compound, symmetry, theory, incompressibility [GPa], experiment
CsCl-type SmCd, -, DFT (r2SCAN), 56, -
Y3Rh9Sn3As2, P-62m, DFT (r2SCAN), 163, -
K2Ge(IO3)6, R-3, DFT (r2SCAN), 30, -
NbAs, P-6m2, DFT (r2SCAN), 169, "NbAs (tetragonal, I41md): bulk modulus 179.6 GPa (powder, 300 K, high-pressure XRD)"